Task: estimate the HSE06 result for alpha-Sr2VO4.
Answer: calculated energy gap 2.41 eV
In the lab, Sr2VO4 (I4/mmm) shows a band gap of 0.2 eV (film, optical conductivity).

Q: What does DD-RSH-CAM with spin-orbit coupling give for Mg3As2 (Ia-3)?
A: The calculated energy gap is 2.22 eV.
Measurements on it find a band gap of 2.6 eV (cubic).

Q: What does HSE06 give for TiP2S6 (#43)?
A: The calculated energy gap is 2.38 eV.

Q: What does r²SCAN give for Li5BiO (Pna21)?
A: The calculated energy gap is 1.70 eV.

Task: estimate the r²SCAN+rVV10 result for Y2GeTe4 (P1).
Answer: calculated energy gap 0.62 eV

Task: estimate the HSE06 result for MnSe (#186).
Answer: calculated energy gap 3.28 eV
When MnSe (P63mc) is measured, the band gap is 3.5 eV (nanostructure, optical gap).

Q: What does HSE06 give for (ClO2F)(ClO3F) (#19)?
A: The calculated energy gap is 5.55 eV.

Q: What does r²SCAN+rVV10 give for ZnBeTe2 (I-42d)?
A: The calculated energy gap is 2.32 eV.